First-principles data

Crystal	Symmetry	Case	experimental value	Functional	Remark	Result
rhombohedral F₆HgPt	R3̄	at the lattice parameters of NiHgF₆	-	SevenNet-l3i5+D3(BJ) (machine-learned potential)	-	C44 19.79 GPa; VRH Poisson's ratio 0.396; polycrystalline longitudinal elastic wave velocity vl 3.158 km s⁻¹; isotropic aggregate VS 1.310 km s⁻¹; Debye characteristic temperature from elastic data 187.5 K
gamma''-NbNi3	I4/mmm	-	volume = 12.14 Å³/atom (diffraction)	SevenNet-l3i5 (machine-learned potential)	-	volume per atom 12.4 Å^3/atom
MgSn3PbSe5	Cm	-0.5% uniaxial strain along [001]	-	DFT-HSE06	-	longest Mg–X distance (X = first-shell neighbor) 2.849 angstrom
tetragonal AlAs₂Ga	P4̄m2	+1.8% shear, axes [100] and [001]	-	DFT (LDA)	-	harmonic mean of the directional hole effective masses 0.164 m₀; strain energy Es 1.274 meV per atom; stress in shear 1.017 GPa
tetragonal Cu₄InMg₃	I4/mmm	-	-	DFT-HSE06	-	formation enthalpy -0.13 eV atom⁻¹
Hf2TaPtSi4	Pmm2	-	-	DFT-PBEsol	-	DOS near EF (about ±0.2 eV) 0.534 states/eV per atom
C5H13Cl3N2Zn	P21	at 2 GPa	-	HSE06+D3	-	longest N–X distance (X = first-shell neighbor) 1.034 angstrom; relative change in volume ΔV/V0 -9.877 %
tetragonal NiRuSc₂	P4/mmm	-	-	DFT-HSE06	-	bulk modulus B0 132 GPa
orthorhombic Al₄CuPt₃	Pmmm	-	-	MS-PBEl	-	DOS near EF (about ±0.2 eV) 0.276 states/eV per atom
tetragonal Hf₂O₉Pb₃Sn	P4/mmm	1.5 GPa	-	DFT-r2SCAN	doubtful: two programs disagree under PBEsol	harmonic mean of the directional hole effective masses 1.684 m₀
hexagonal CMoN₂Ti₄	P6̄m2	-	-	DFT-r2SCAN	-	DOS near EF (about ±0.2 eV) 0.547 states/eV per atom
monoclinic Mn₄P₃	C2/m	6 GPa	-	DFT-r2SCAN	-	DOS near EF (about ±0.4 eV) 0.472 states/eV per atom; spin polarization P close to the Fermi level -19.26 %; highest spin moment of any atom 3.082 Bohr magnetons